Computed values

NiPt5Cu4Ga2 in C2/m, P = 8 GPa by r²SCAN => theoretical Eg 0.00 eV
TeO3 in Pnna by HSE06 => theoretical Eg 3.29 eV [experimental value: TeO3 (R-3c): band gap 3.1 eV (reanalysis of a published diffuse reflectance spectrum)]
CsNa2As in R3m by PBEsol => theoretical Eg 0.00 eV
LuH2I in R-3m by DD-r2SCANH => theoretical Eg 2.77 eV
cubic perovskite CsHgF3 in Pm-3m, -2.4% biaxial strain in the (111) plane by GW (G0W0 from PBE) => theoretical Eg 2.42 eV
2H-tungsten diselenide by evGW@r2SCAN => theoretical Eg 1.40 eV [experimental value: band gap 1.25 eV (an indirect gap, at an unstated temperature)]
Ag2TlBiI4Br2 in P1, lattice fixed to that of Na2TlBiI4Br2 by optB88-vdW => theoretical Eg 1.99 eV
YTl2BiSeS3 in Pm by HSE06 => theoretical Eg 1.29 eV
scheelite-type BaMoO4 in I41/a, +1.5% biaxial strain in the (001) plane by vdW-DF3-opt1 => theoretical Eg 3.98 eV [experimental value: BaMoO4 (I41/a): optical gap 4.43 eV (at an unstated temperature, by optical absorption, on a single crystal)]
In3Al2As5 in R3m, +4.5% uniaxial strain along [0001] by PBEsol => theoretical Eg 0.00 eV
Te2Se in R3m, (0001) in-plane biaxial strain of +2.4% by LDA => theoretical Eg 0.16 eV
MgAg2SiSe4 in I-4, on the lattice of MgAg2SiS4 by EV93 => theoretical Eg 2.21 eV
chalcopyrite silver aluminum telluride by DSH => theoretical Eg 2.33 eV [experimental value: band gap 2.3 eV]
Au2GeSTe2 in P3m1 by HSE06 => theoretical Eg 0.00 eV
SnTiS2Se2 in P3m1, P = 2 GPa by rev-vdW-DF2 (remark: doubtful: the gap is so narrow that the bands may be crossed or inverted) => theoretical Eg 0.02 eV
SrCa4CdSe6 in C2/m by HSE06 => theoretical Eg 2.90 eV
TaVIr6Al4 in I4/mmm, +2.4% axial strain in the [001] direction by HSE06 => theoretical Eg 0.00 eV
At2Cl in C2 by HSE06+D3(BJ) => theoretical Eg 1.57 eV
GaCl in Cmcm by B1WC => theoretical Eg 1.08 eV
Hf2GeS4Se2 in Cm by DD-r2SCANH+SOC => theoretical Eg 1.04 eV
θ-aluminum oxide in C2/m, (001) in-plane biaxial strain of +1% by CAM-B3LYP => theoretical Eg 9.88 eV [experimental value: unstrained Al2O3 (θ, C2/m): band gap 7.4 eV]
WMoS3Se in P3m1, P = 2 GPa by r2SCAN+D3(BJ) => theoretical Eg 0.70 eV
Ba2GeO4 in I4/mmm by HISS => theoretical Eg 5.31 eV
Ti4InO2S in P-6m2 by r²SCAN => theoretical Eg 0.00 eV